{"formula": "L11 NiCu", "sg": "R-3m", "xc": "DFT-PBEsol", "volumetric mass density [g/cm3]": 9.448, "avg. NN distance r_NN [Å]": 2.470, "cell parameter a [Å]": 2.470, "c [Å]": 12.20, "avg. NN distance at the Cu site (12 neighbors) [Å]": 2.477}
{"formula": "cubic PbTiO3", "sg": "No. 221", "case": "starting from the Pm-3m structure", "experimental value": "PbTiO3 (tetragonal perovskite, P4mm): density = 7.97 g/cm³", "xc": "DFT (r2SCAN)", "remark": "doubtful", "volumetric mass density [g/cm3]": 8.230}
{"formula": "HfNiGe", "sg": "F-43m", "case": "+2% biaxial strain in the (001) plane", "xc": "DFT-PBEsol", "volumetric mass density [g/cm3]": 10.37, "avg. NN distance r_NN [Å]": 2.526, "shortest Hf–neighbor distance in the first coordination shell [Å]": 2.526, "d_max from Hf to its first coordination shell [Å]": 2.526, "out-of-plane strain normal to (001) [%]": -1.380}
{"formula": "WHfS4", "sg": "No. 187", "xc": "r2SCAN+D3(BJ)", "volumetric mass density [g/cm3]": 6.833, "avg. NN distance r_NN [Å]": 2.476, "cell parameter a [Å]": 3.339, "c [Å]": 12.35, "avg. NN distance at the Hf site (6 neighbors) [Å]": 2.506}
{"formula": "RuBiFe2O6", "sg": "No. 146", "xc": "DFT-PBEsol", "remark": "not the ground state", "volumetric mass density [g/cm3]": 7.770, "avg. NN distance r_NN [Å]": 1.985, "cell parameter a [Å]": 5.260, "c [Å]": 13.85, "avg. NN distance at the Ru site (6 neighbors) [Å]": 2.023}
{"formula": "LuAg2GaO4", "sg": "No. 2", "case": "atomic ordering with P-1 symmetry", "xc": "DFT-PBE", "volumetric mass density [g/cm3]": 7.732, "avg. NN distance r_NN [Å]": 2.076, "cell parameter a [Å]": 6.462, "cell length b [Å]": 6.530, "c [Å]": 8.513}
{"formula": "Pb2SeTe", "sg": "R-3m", "xc": "DFT-PBEsol", "volumetric mass density [g/cm3]": 8.411, "avg. NN distance r_NN [Å]": 3.097, "cell parameter a [Å]": 4.426, "c [Å]": 21.68, "avg. NN distance at the Pb site (6 neighbors) [Å]": 3.131}
{"formula": "In2TeSe", "sg": "No. 160", "xc": "PBE+D3(BJ)", "remark": "doubtful", "volumetric mass density [g/cm3]": 5.679}
{"formula": "Au", "experimental value": "density = 19.3 g/cm³ (fc cubic, 293 K), a = 4.075 Å (photographic X-ray diffraction)", "xc": "DFT-PBE", "volumetric mass density [g/cm3]": 18.26, "avg. NN distance r_NN [Å]": 2.937, "cell parameter a [Å]": 4.154, "avg. NN distance at the Au site (12 neighbors) [Å]": 2.937}
{"formula": "cubic SrTiO3", "case": "+0.8% biaxial strain parallel to (001)", "experimental value": "unstrained SrTiO3 (Pm-3m): density = 5.13 g/cm³ (synthetic)", "xc": "DFT-PBE", "volumetric mass density [g/cm3]": 4.922, "avg. NN distance r_NN [Å]": 2.137, "shortest O–neighbor distance in the first coordination shell [Å]": 1.961, "d_max from O to its first coordination shell [Å]": 1.986, "out-of-plane strain normal to (001) [%]": -0.487}
{"formula": "GaInO3", "sg": "No. 148", "xc": "DFT (r2SCAN)", "volumetric mass density [g/cm3]": 6.895, "avg. NN distance r_NN [Å]": 1.989, "cell parameter a [Å]": 5.238, "c [Å]": 14.14, "avg. NN distance at the Ga site (6 neighbors) [Å]": 2.013}
{"formula": "ZrMnCoAl", "sg": "No. 216", "xc": "DFT-PBE", "volumetric mass density [g/cm3]": 6.843, "avg. NN distance r_NN [Å]": 2.635, "cell parameter a [Å]": 6.085, "avg. NN distance at the Zr site (8 neighbors) [Å]": 2.635}
{"formula": "Al8P2As3Sb3", "sg": "No. 156", "xc": "DFT-PBE", "volumetric mass density [g/cm3]": 3.574, "avg. NN distance r_NN [Å]": 2.500, "cell parameter a [Å]": 4.132, "c [Å]": 27.27, "avg. NN distance at the Al site (4 neighbors) [Å]": 2.542}
{"formula": "Ag4PdAuSn2", "sg": "Pm", "xc": "DFT-PBEsol", "volumetric mass density [g/cm3]": 11.41, "avg. NN distance r_NN [Å]": 2.862, "cell parameter a [Å]": 5.046, "cell length b [Å]": 4.723, "c [Å]": 5.936, "β angle of the conventional unit cell [deg]": 90.01}
{"formula": "PtFe3", "sg": "No. 10", "xc": "DFT-PBE", "volumetric mass density [g/cm3]": 11.52, "avg. NN distance r_NN [Å]": 2.506, "cell parameter a [Å]": 2.616, "cell length b [Å]": 4.094, "c [Å]": 4.989, "β angle of the conventional unit cell [deg]": 101.9}
{"formula": "SrZrCu4Si4", "sg": "No. 99", "xc": "DFT-PBE", "volumetric mass density [g/cm3]": 5.651, "avg. NN distance r_NN [Å]": 2.488, "cell parameter a [Å]": 3.980, "c [Å]": 10.12, "d_avg (Cu site to first-shell neighbours) [Å]": 2.396}